Simulation summary

orthorhombic PdSn
functional: DFT-PBEsol
lattice constant a: 6.129 Å
lattice constant b: 3.932 Å
lattice constant c: 6.300 Å
density: 9.850 g/cm³
mean distance to the nearest neighbour: 2.659 Å
measured: a = 6.13, b = 3.87, c = 6.32 Å (diffraction, on the paper's own axes)

CsUAgS3 [Cmcm]
functional: DFT-HSE06
largest spin moment on one atom: 1.890 μB